Simulation summary

We ran LDA on a (10-14)-oriented surface of calcium zirconium nitride (CaZrN2) in R-3m and found that its valence band maximum below the vacuum level is 3.6 eV.
When a fluorine interstitial defect (F(i)) in ordered CdTe0.8Se0.2 in P3m1 is calculated with r2SCAN+rVV10, the relaxation volume of one F interstitial is -3.8 Å3 and the Δμ_tot of the cell upon incorporation of a single F atom is 0.00 μB.
We ran HSE06+D3 on K4CdAs2 in R-3m and found that its computed energy band gap is 1.4 eV.
When RbYTe2 in P63/mmc is calculated with r2SCAN+rVV10, the G-modulus is 19 GPa and the elastic modulus is 47 GPa.
When a (111)-oriented surface of silver zinc fluoride (Ag26ZnF27) in Fm-3m is calculated with r2SCAN (remark: perhaps lowered by a distortion), the E_surf is 0.5 J/m².
We ran r2SCAN on barium scandium fluoride (BaScF5) in C2/c and found that its density ρ is 4.83 g cm⁻³, its decomposition energy (negative if stable) is 32 meV atom⁻¹ and its cohesive energy is 5.74 eV per atom.
Measurements on SrGeTeO6 (P312) find a volume of 13.34 Å³/atom (diffraction). We ran r2SCAN on SrGeTeO6 in P312 and found that its average volume per atom is 13 Å³/atom.
When hafnium tantalum selenide (HfTaSe) in P4/nmm is calculated with optB86b-vdW, the density ρ is 12.26 g cm⁻³, the decomposition energy (negative if stable) is 405 meV atom⁻¹ and the D(EF) is 0.70 per eV per atom.
Measurements on Ni2TiIn (Fm-3m) find a formation enthalpy of -114 kJ/mol (by high-temperature direct reaction calorimetry). We ran PBEsol on Heusler Ni2TiIn and found that its ΔEf is -0.4 eV per atom.
When a (101)-oriented surface of praseodymium copper silicide (Pr3CuSi2) in Pnma is calculated with RPBE (remark: on (101), next to Cu and Pr), the RPBE energy of N2 fragments coadsorbed on neighboring sites is -2.81 eV.
When Pb2MoO5 (C2/m) is measured, the volume is 16.98 Å³/atom (diffraction). When lead molybdenum oxide (Pb2MoO5) in C2/m is calculated with HSE06, the average volume per atom is 18 Å³/atom.
As measured, FeSi2 (β, Cmce) has an ionisation energy of 4.71 eV (n-type film, epitaxial on Si(111), photoelectron threshold). We ran HSE06, as a correction to r2SCAN+rVV10 on a (110)-oriented surface of iron silicide (FeSi2) in Cmce and found that its IP (HSE06) is 5.10 eV and its E_vac − EC (HSE06) is 3.47 eV.
When CaAg6Cd6 in Immm is calculated with r2SCAN+rVV10, the average volume per atom is 20 Å³/atom.
When Cu16Mg7TiO32 in C2 is calculated with r2SCAN+U, the density ρ is 4.63 g cm⁻³ and the decomposition energy (negative if stable) is 122 meV atom⁻¹.
When a (301)-oriented surface of nickel beryllium phosphide (NiBeP) in Pnma (ISPIN = 1) is calculated with r2SCAN, the E_surf is 1.1 J/m².
We ran r2SCAN on a (210)-oriented surface of Nb6AlSn intermetallic in Pm-3 and found that its E_surf is 2.1 J/m².
When PtAu intermetallic in P4/nmm is calculated with r2SCAN, the G-modulus is 38 GPa and the elastic modulus is 108 GPa.
We ran r2SCAN on the (10-12) surface of Zr2TiN3 in P-3m1 and found that its ΔE_ads of undissociated NH3 at the r²SCAN level is -0.82 eV.
When barium selenide (BaSe3) in P-42_1m is calculated with r2SCAN, the ΔEf is -1.2 eV per atom.
When a (113)-oriented surface of Lu2IrGa8 intermetallic in P4/mmm is calculated with RPBE, the Ead of N using RPBE is -0.30 eV.
We ran DD-RSH-CAM with spin-orbit coupling on indium gallium oxide (In2Ga4O9) in P-3c1 and found that its computed energy band gap is 4.9 eV.
When Na12Cd7In in Cm is calculated with r2SCAN+rVV10, the Wulff-shape surface energy Σγ_hkl A_hkl/ΣA_hkl is 0.39 J/m², the flatness of the crystal's equilibrium form is 1.129, the elongation of the Wulff shape is 1.02, the Wadell sphericity of the Wulff polyhedron is 0.93 and the energy of formation of a 5 nm nanocrystal is 0.037 eV per atom.
We ran HSE06+D3 on ZrTe2Br2 in C2/m and found that its total magnetic moment per atom is 0.0 μB/atom.
We ran HSE06 on thallium mercury bromide (Tl2HgBr8) in C2/m and found that its computed smallest direct gap is 1.88 eV and its computed band gap including spin-orbit coupling is 1.76 eV.
When yttrium copper germanide (Y3CuGe3) in C2/m is calculated with r2SCAN, the G-modulus is 60 GPa and the elastic modulus is 146 GPa.
When Ca6Cu2Sn7 intermetallic in C2/m is calculated with r2SCAN, the G-modulus is 31 GPa and the elastic modulus is 76 GPa.
When Nd5TeSe4 in C2/m is calculated with r2SCAN+rVV10, the B0 is 77 GPa.
When Pt15HfSe16 in Fmm2 is calculated with r2SCAN, the B0 is 105 GPa.
When LiCoAsO4 in Pnma (element: Co) is calculated with r2SCAN+U+V (U and V by linear response), the energy gap at the r²SCAN+U+V level is 4.05 eV.
Experimentally, SiC (P63mc) has a band gap of 3.3 eV (2H, indirect). When 2H-SiC in P6_3mc is calculated with G0W0 from r2SCAN, the computed G0W0 band gap is 3.51 eV.
When CdGaPS in R3m is calculated with a search for surface states (r2SCAN), the computed surface Eg with a semi-local functional is 1.65 eV.
We ran HSE06 (on a learned potential's structures, which DFT didn't relax again where its forces were small, with any size correction from that potential's own relaxations, and in HSE06's lattice) on α-Zn3V2O8 and found that its HSE06 3D percolation barrier for interstitial H migration is 0.787 eV.